First-principles data

LAK predicts that Hf1 N2 V1 [P4/mmm] (lattice fixed to that of HfNbN2) has a calculated E_gap of 0.00 eV.
DFT (PBEsol) predicts that a sheet of TlGaTe2 (-0.75% uniaxial strain in its plane, at right angles to a shortest lattice vector) has an average nearest-neighbor distance of 2.690 Å, a thickness excluding van der Waals radii of 5.341 Å, a distance from tellurium to the closest atom in its first coordination shell of 2.700 Å, a maximum first-shell bond length around tellurium of 2.849 Å and an in-plane transverse strain of 0.190 %.
DFT (r2SCAN) predicts that Ag1 In1 O8 W2 [P2/c] has a unit cell dimension a of 10.26 Å, a cell parameter along the b axis of 5.844 Å, a lattice parameter c of 5.061 Å, a density of 7.863 g/cm³, an average nearest-neighbor distance of 1.909 Å and a ∠(a, c) of the conventional cell of 91.03 °. In experiments on it, a = 10.44, b = 5.87, c = 5.07 Å (crystal structure determination, on the paper's own axes).
MACE-MPA-0 (machine-learned potential) gives Ba1 O6 Pb1 Zr2 [Pmm2] a minimum optical phonon frequency ω_min at the Γ point (imaginary modes negative) of 41.11 1/cm.
DFT (PBEsol) gives Cs2Pb2Cl3Br3 [P-4m2] a unit cell dimension a of 5.748 Å, a lattice parameter c of 11.52 Å, a density of 4.478 g/cm³, an average nearest-neighbor distance of 3.087 Å, a distance from chlorine to the closest atom in its first coordination shell of 2.793 Å and a maximum first-shell bond length around chlorine of 2.875 Å.
DFT (PBE) predicts that In1 N4 Sc3 [R-3m] (+2.4% strain applied along the [1-100] axis) (remark: doubtful) has an electron band mass of 0.43 m₀.
DFT (PBEsol) predicts that Ge4 Si3 [R3m] (ε_biax = -1.2% in the (0001) plane) has a lattice strain Δd/d0 of the (0001) planes of 0.503 %.
DFT (PBE) gives TiO2 [P3221] a calculated smallest direct gap of 3.399 eV. When TiO2 (anatase, I41/amd) is measured, the smallest direct gap is 3.5 eV.
PET-OMAD-S (machine-learned potential) predicts that Al2 Ga1 In1 N4 [P3m1] (-0.5% strain applied along the [1-100] axis) has a mean atomic volume of 11.9 Å^3/atom.
BLYP predicts that ScBPAs [R3m] has an electron band mass of 0.56 m₀.
WC gives Fe1 Ni2 O4 [Fd-3m] (remark: doubtful) an average DOS within approximately ±0.4 eV of the Fermi level of 0.762 states/eV per atom.
PET-OMat-S+D3(BJ) (machine-learned potential) predicts that Ba2ZrTiO6 [P4/mmm] (+4.5% uniaxial strain along [001]) has a mean atomic volume of 14.2 Å^3/atom.
DFT (PBEsol) gives Bi1 Ge2 Sb1 Te5 [Cm] (ε_biax = -0.75% in the (001) plane) an E(ε) − E(0) of 1.182 meV atom⁻¹ and an average of the two in-plane principal stresses (tension taken as positive) of -0.775 GPa.
HSE03 predicts that In3Ga2P5 [I-4m2] (-2.4% uniaxial strain along [100]) has a calculated smallest direct gap of 1.308 eV.
DFT (PBEsol) predicts that Ca1 Cr2 O4 [Imma] (remark: without LO-TO splitting) has a highest optical phonon frequency at Γ of 665 1/cm.
DFT (LDA) gives zinc-blende GaN [F-43m] a directional harmonic mean hole mass ⟨1/mh*⟩⁻¹ of 0.362 m₀. Measurements on GaN (P63mc) find a hole mass of 0.6 m_e (density-of-states).
DFT (PBE) predicts that As1 O6 Pb1 Sb1 [P312] (ε_biax = +2% in the (0001) plane) (remark: without LO-TO splitting) has a highest optical phonon frequency at Γ of 640 1/cm.
DFT (PBE) gives Co1 Cu1 [Cm] a net spin moment of 0.80 Bohr magnetons per atom.
PET-OMat-S (machine-learned potential) gives Co1 Ni2 Sn6 [I4/mmm] (remark: without LO-TO splitting) a highest optical phonon frequency at Γ of 184 1/cm.
DFT (PBEsol) predicts that MoB4 [Immm] (-1% biaxial strain in the (001) plane) has a mean atomic volume of 8.2 Å^3/atom.
PET-OMat-S (machine-learned potential) predicts that Mo2GaC MAX phase [P63/mmc] (-3.6% biaxial strain in the (11-20) plane, other dimensions held) has an E(ε) − E(0) of 51.97 meV atom⁻¹ and an average of the two in-plane principal stresses (tension taken as positive) of -19.01 GPa.
DFT (PBEsol) predicts that Cd3 Hg1 Te4 [P-43m] (pressure: 8 GPa) has a mean atomic volume of 30.0 Å^3/atom.
DFT (PBEsol) gives Cu2 O1 [R-3m] (remark: doubtful) an average ε∞ of 4.782. In the lab, Cu2 O1 (cubic, Pn-3m) shows an electronic permittivity of 6.5.
HSE03 predicts that Ge2 Mg1 O6 Zn1 [R3] has a calculated smallest direct gap of 4.385 eV.
MACE-MPA-0 (machine-learned potential) gives NbN [Fm-3m] a bulk modulus K of 335 GPa. Experiment gives it a bulk modulus of 292 GPa (single crystal, from measured single-crystal elastic constants).
DFT (PBE) gives Fe7 Mn8 Ni1 [Pm-3m] a highest spin moment of any atom of 2.170 μB.
DFT (PBEsol) gives Al2 Co1 Ru1 [Fm-3m] a mean atomic volume of 12.4 Å^3/atom.
PBEsol+D3(BJ) gives InGaS2 [R3m] a directional harmonic mean hole mass ⟨1/mh*⟩⁻¹ of 0.268 m₀, a modulus of rigidity (Hill average) of 24.74 GPa, an aggregate Young's modulus Y (VRH) of 61.77 GPa, an elastic constant C11 of 96.57 GPa and an elastic constant C12 of 30.93 GPa.
DFT (r2SCAN) gives Sn7Si9 [P3m1] a mean atomic volume of 26.3 Å^3/atom.
DFT (PBEsol) predicts that AlNO4 [P3121] has a mean atomic volume of 9.8 Å^3/atom.
DFT (LDA) predicts that Ge1 Li2 S3 [Cc] (shear strain of +3.38% between the [001] and [010] directions) (remark: doubtful) has a directional harmonic mean hole mass ⟨1/mh*⟩⁻¹ of 0.760 m₀.
DFT (PBE) predicts that Cr1 Fe2 Ni1 [P4mm] (remark: doubtful) has an average nearest-neighbor distance of 2.438 Å.